Simulation summary

HSE06 hybrid DFT run on TaW3 (Immm), +1% biaxial strain in the (001) plane finished: cell volume per atom = 16.4 Å³ per atom
AM05 run on NiAl7 (C2/m) finished: DOS within ~0.2 eV of EF = 0.379 states/eV per atom
rVV10 run on LaIBr2 (Cmc21), +2% uniaxial strain along [100] (remark: without LO-TO splitting) finished: ω_max(Γ) = 153 cm⁻¹
r2SCAN meta-GGA run on Ca2ScAuO6 (Fm-3m) finished: formation energy = -2.20 eV/atom
rVV10 run on 1T-PtS2 (remark: without LO-TO splitting) finished: ω_max(Γ) = 319 cm⁻¹ [experiment: PtS2 (P-3m1): highest zone-centre phonon 343 cm⁻¹ (film, Raman)]
PBEsol+D3(BJ) run on Ca2MgO3 (P-3m1) (remark: without LO-TO splitting) finished: ω_max(Γ) = 576 cm⁻¹
MACE-MPA-0 (machine-learned potential) run on WMo (C2/m) finished: cell volume per atom = 15.9 Å³ per atom
GGA-PBEsol run on NbWO4 (P-421m) finished: DOS within ~0.4 eV of EF = 0.384 states/eV per atom, modulus of rigidity (Hill average) = 119.4 GPa, E_VRH = 312.1 GPa, C11 = 387.5 GPa, C12 = 288.1 GPa, C13 = 173.3 GPa
GGA-PBEsol run on Y4InGa3Se2 (Pm) finished: bulk modulus B0 = 76 GPa
DFT-LDA run on LiBeP (R-3m) finished: harmonic mean of the directional hole effective masses = 0.333 m_0
MS-PBEl run on ScGaN2 (P4/nmm) finished: cell volume per atom = 10.8 Å³ per atom
r2SCAN meta-GGA run on Ca2InGaP2 (P4mm), at 3 GPa finished: theoretical band gap = 0.00 eV